MACE-MPA-0 (machine-learned potential) gives Cd2In3ScO8 in R-3m an elastic modulus C44 of 39.45 GPa. PET-OMat-S (machine-learned potential) predicts that MgCd2Zn3O6 in P3m1 has an elastic modulus C44 of 29.78 GPa, a Poisson's ratio (Hill) of 0.359, an isotropic aggregate V_P of 5.321 km s⁻¹, a transverse elastic wave velocity in the polycrystal of 2.493 km s⁻¹ and an elastic-constant Debye temperature T_D of 348.1 K. PBEsol gives Cd2STe in P3m1 (remark: doubtful) an elastic modulus C44 of 11.69 GPa, a Poisson's ratio (Hill) of 0.372, an isotropic aggregate V_P of 3.495 km s⁻¹, a transverse elastic wave velocity in the polycrystal of 1.579 km s⁻¹ and an elastic-constant Debye temperature T_D of 171.9 K. SevenNet-0 (machine-learned potential) gives K2SbNbO6 in P4/mmm an elastic modulus C44 of 90.72 GPa. MACE-MPA-0+D3(BJ) (machine-learned potential) predicts that In3GaSe3S in P3m1 has an elastic modulus C44 of 11.70 GPa and a Poisson's ratio (Hill) of 0.272. PET-OMAD-S+D3(BJ) (machine-learned potential) gives InGa5Al2Te8 in P3m1 an elastic modulus C44 of 14.23 GPa and a Poisson's ratio (Hill) of 0.262. MACE-MPA-0 (machine-learned potential) predicts that Cd2SnGeO6 in R3 has an elastic modulus C44 of 24.77 GPa, a Poisson's ratio (Hill) of 0.353, an isotropic aggregate V_P of 5.338 km s⁻¹, a transverse elastic wave velocity in the polycrystal of 2.543 km s⁻¹ and an elastic-constant Debye temperature T_D of 365.2 K. GFN1-xTB (tight binding) gives ZrS2 in Fm-3m an elastic modulus C44 of 19.30 GPa, a Poisson's ratio (Hill) of 0.338, an isotropic aggregate V_P of 5.309 km s⁻¹, a transverse elastic wave velocity in the polycrystal of 2.627 km s⁻¹ and an elastic-constant Debye temperature T_D of 321.2 K. MACE-MPA-0 (machine-learned potential) predicts that Zn4S3Te in P3m1 has an elastic modulus C44 of 19.60 GPa, a Poisson's ratio (Hill) of 0.317, an isotropic aggregate V_P of 4.421 km s⁻¹, a transverse elastic wave velocity in the polycrystal of 2.290 km s⁻¹ and an elastic-constant Debye temperature T_D of 271.0 K. vdW-DF-cx gives Sb2Te3 in R-3m an elastic modulus C44 of 41.80 GPa and a Poisson's ratio (Hill) of 0.255. MACE-MPA-0 (machine-learned potential) predicts that CdGa2O4 in I-4 has an elastic modulus C44 of 39.53 GPa, a Poisson's ratio (Hill) of 0.328, an isotropic aggregate V_P of 4.672 km s⁻¹, a transverse elastic wave velocity in the polycrystal of 2.366 km s⁻¹ and an elastic-constant Debye temperature T_D of 319.6 K. SevenNet-l3i5+D3(BJ) (machine-learned potential) predicts that Bi2S3 in R-3m has an elastic modulus C44 of 22.11 GPa and a Poisson's ratio (Hill) of 0.280. PET-MAD-S 1.6 (machine-learned potential) predicts that Ga2AlSb3 in I-4m2 has an elastic modulus C44 of 35.96 GPa, a Poisson's ratio (Hill) of 0.266, a H_V (empirical estimate) of 4.149 GPa, an isotropic aggregate V_P of 4.130 km s⁻¹, a transverse elastic wave velocity in the polycrystal of 2.332 km s⁻¹ and an elastic-constant Debye temperature T_D of 251.0 K. SevenNet-0 (machine-learned potential) predicts that MnFeCo3Ni3 in P-4m2 has an elastic modulus C44 of 69.58 GPa, a Poisson's ratio (Hill) of 0.331, an isotropic aggregate V_P of 4.645 km s⁻¹, a transverse elastic wave velocity in the polycrystal of 2.334 km s⁻¹ and an elastic-constant Debye temperature T_D of 350.9 K. LDA predicts that MoP in I4_1md (remark: doubtful: differences from other cells or methods may come from unequal k-meshes, smearings or other settings) has an elastic modulus C44 of 113.8 GPa, a Poisson's ratio (Hill) of 0.285, an isotropic aggregate V_P of 7.404 km s⁻¹, a transverse elastic wave velocity in the polycrystal of 4.057 km s⁻¹ and an elastic-constant Debye temperature T_D of 558.3 K. Experiment gives MoP (hexagonal WC-type, P-6m2) a Debye temperature of 573 K (single crystal, calorimetric, specific heat). optB88-vdW gives InAlAsBi in P3m1 (remark: doubtful) an elastic modulus C44 of 17.30 GPa, a Poisson's ratio (Hill) of 0.291, an isotropic aggregate V_P of 3.540 km s⁻¹, a transverse elastic wave velocity in the polycrystal of 1.923 km s⁻¹ and an elastic-constant Debye temperature T_D of 201.8 K. LDA predicts that NaCuSe in P4/nmm has an elastic modulus C44 of 22.94 GPa, a Poisson's ratio (Hill) of 0.297, an isotropic aggregate V_P of 4.026 km s⁻¹, a transverse elastic wave velocity in the polycrystal of 2.162 km s⁻¹ and an elastic-constant Debye temperature T_D of 276.4 K. PBEsol gives cubic antiperovskite Ca3NP an elastic modulus C44 of 49.41 GPa, a Poisson's ratio (Hill) of 0.173, an isotropic aggregate V_P of 7.305 km s⁻¹, a transverse elastic wave velocity in the polycrystal of 4.592 km s⁻¹ and an elastic-constant Debye temperature T_D of 551.1 K. PET-MAD-S 1.6 (machine-learned potential) gives wurtzite BeTe an elastic modulus C44 of 29.93 GPa. MACE-MPA-0 (machine-learned potential) predicts that Bi2RuFeO6 in R3 has an elastic modulus C44 of 45.51 GPa. MACE-MPA-0 (machine-learned potential) gives Lu2PN in P4/mmm an elastic modulus C44 of 80.46 GPa, a Poisson's ratio (Hill) of 0.228, an isotropic aggregate V_P of 5.226 km s⁻¹, a transverse elastic wave velocity in the polycrystal of 3.100 km s⁻¹ and an elastic-constant Debye temperature T_D of 393.4 K. PET-OMat-S (machine-learned potential) predicts that RuNiCuAl3 in P4mm has an elastic modulus C44 of 100.1 GPa, a Poisson's ratio (Hill) of 0.284, an isotropic aggregate V_P of 6.255 km s⁻¹, a transverse elastic wave velocity in the polycrystal of 3.434 km s⁻¹ and an elastic-constant Debye temperature T_D of 484.8 K. PET-OMAD-S (machine-learned potential) predicts that Sc2InAlN4 in P4/mmm has an elastic modulus C44 of 132.0 GPa. MACE-MPA-0+D3(BJ) (machine-learned potential) gives BaTiO2S in P4/mmm an elastic modulus C44 of 54.10 GPa, a Poisson's ratio (Hill) of 0.266, an isotropic aggregate V_P of 6.392 km s⁻¹, a transverse elastic wave velocity in the polycrystal of 3.610 km s⁻¹ and an elastic-constant Debye temperature T_D of 474.5 K.